DFT results

Crystal & Symmetry & Method & Remark & Result & expt. \\
\hline
YRhWO6 & No. 4 & DFT-r2SCAN & - & magnetic moment 0.00 μB/atom & - \\
AlHTe & I212121 & r2SCAN+rVV10 & - & density 3.55 g/cm³; energy above competing phases 148 meV/atom; cohesive energy 3.04 eV/atom & - \\
rocksalt NaCl & - & r2SCAN+rVV10 & - & formation energy -2.15 eV/atom & formation enthalpy -411 kJ/mol (298 K, thermochemical table) \\
Ti2NbAl2 & No. 12 & DFT-r2SCAN & - & formation energy -0.37 eV/atom & - \\
NiPd6Sb & No. 129 & DFT-r2SCAN & the magnetic order is undecided & largest atomic moment 1.02 μB; magnetisation 0.00 T; size of the spin polarisation at Fermi level 0.00 %; lead of parallel spins over the best other order -3 meV per magnetic atom & - \\
YRhB2O6 & No. 15 & DFT-r2SCAN & - & formation energy -2.50 eV/atom & - \\
HfFeCu2 & R3m & DFT-r2SCAN & - & density 10.72 g/cm³; energy above competing phases 173 meV/atom; cohesive energy 4.72 eV/atom; states at Fermi level 0.87 per eV per atom & - \\
Ti4CrC3 & No. 57 & DFT-r2SCAN & - & magnetic moment 0.00 μB/atom & - \\